{"formula": "LiCrVTe3", "sg": "R-3, rhombohedral", "case": "transition: Curie", "xc": "r²SCAN+rVV10 fit to orders, mean field", "mean-field TC from exchange constants fitted to the energies of magnetic configurations [K]": 451}
{"formula": "cubic perovskite PbGeO3", "lab value": "PbGeO3 (phase not stated): optical gap = 3.94 eV (powder, nanostructure, flower-like microstructures of nanorods 100-300 nm wide, optical absorption edge)", "xc": "HSE", "computed E_gap [eV]": 0.91}
{"formula": "CaMg2Bi2", "sg": "P-3m1, trigonal", "lab value": "volume = 29.57 Å³/atom (173 K, diffraction)", "xc": "r²SCAN", "volume [Å^3/atom]": 30.0}
{"formula": "C11b Cr2Al", "sg": "I4/mmm", "lab value": "formation enthalpy = -32.7 kJ/mol (C11)", "xc": "GGA-PBE", "formation energy [eV per atom]": -0.13}
{"formula": "YCrP", "sg": "P4/nmm", "xc": "r²SCAN", "volume [Å^3/atom]": 18.2}
{"formula": "LiNbNi2As2", "sg": "I-42d, tetragonal", "case": "no spin", "xc": "r²SCAN", "computed E_gap [eV]": 0.72}
{"formula": "monoclinic As2Se3", "sg": "P2_1/c, monoclinic", "lab value": "band gap = 2.1 eV (crystalline)", "xc": "HSE", "computed E_gap [eV]": 2.00}
{"formula": "Mn2Pt", "sg": "Pnma", "xc": "r²SCAN", "volume [Å^3/atom]": 14.7}
{"formula": "La3Co2Sn7", "sg": "Cmmm, orthorhombic", "xc": "GGA-PBE", "computed E_gap [eV]": 0.00}
{"formula": "CaMnSi2O6", "sg": "C2, monoclinic", "lab value": "CaMnSi2O6 (johannsenite, C2/c): density = 3.56 g/cm³", "xc": "r²SCAN", "ρ [g/cm3]": 3.42, "decomposition energy ΔEd (compound minus competing phases) [meV per atom]": 34, "cohesive energy [eV per atom]": 6.08}
{"formula": "Fe6InGaH2", "sg": "Fm-3m, cubic", "xc": "r²SCAN", "magnetic moment [Bohr magnetons per atom]": 1.52}
{"formula": "LiVF3", "sg": "R-3, rhombohedral", "xc": "HSE", "computed minimum direct band gap [eV]": 4.42, "ρ [g/cm3]": 3.47}
{"formula": "Li2ZnGe", "sg": "Pmmn", "lab value": "Li2ZnGe (low-temperature β, Li2ZnSi type, P-3m1): density = 3.77 g/cm³ (X-ray density, X-ray diffraction)", "xc": "r²SCAN", "ρ [g/cm3]": 4.28, "decomposition energy ΔEd (compound minus competing phases) [meV per atom]": 101, "cohesive energy [eV per atom]": 2.41, "DOS at the Fermi level [per eV per atom]": 0.19}
{"formula": "NiNb2O6", "sg": "P42/mnm", "xc": "r²SCAN+U", "ρ [g/cm3]": 5.55, "decomposition energy ΔEd (compound minus competing phases) [meV per atom]": 30}
{"formula": "CoAs2O7", "sg": "C2, monoclinic", "xc": "r²SCAN+U", "ρ [g/cm3]": 4.77, "decomposition energy ΔEd (compound minus competing phases) [meV per atom]": 189}
{"formula": "YRh2Ge2 (114) surface", "sg": "I4/mmm, tetragonal", "xc": "r²SCAN", "specific surface energy [J/m^2]": 1.49}